Crystal & Space group & Case & experiment & Method & Result \\
\hline
FePtPdNi & Pmmm, No. 47 & -3.6% biaxial strain in the (001) plane, other dimensions held & - & DFT (PBE) & nearest-neighbor distance averaged over all atoms 2.562 Å; minimum distance from Pd to its nearest neighbors 2.562 Å; largest Pd–ligand distance in the first coordination shell 2.678 Å \\
wolframite-type FeWO$_{4}$ & - & spins ferromagnetic & FeWO4 (P2/c): ordered moment 4.75 μB (for Fe, at 30 K, by neutron diffraction, on a powder) & DFT (PBEsol) & average DOS within approximately ±0.4 eV of the Fermi level 0.481 states/eV per atom; spin polarization around the Fermi energy -99.83 %; largest atomic spin magnetic moment 3.406 μ_B \\
GaAl$_{2}$ & I4/mmm, No. 139 & at 4 GPa & - & r2SCAN meta-GGA & average DOS within approximately ±0.2 eV of the Fermi level 0.304 states/eV per atom; average v$_{F}$ 13.83 10⁵ m/s \\
Na$_{5}$LiSe$_{6}$ & P$\bar{6}$2m, No. 189 & at 1.5 GPa & - & PET-MAD-S 1.6 (machine-learned potential) & volume per atom 23.7 Å^3/atom \\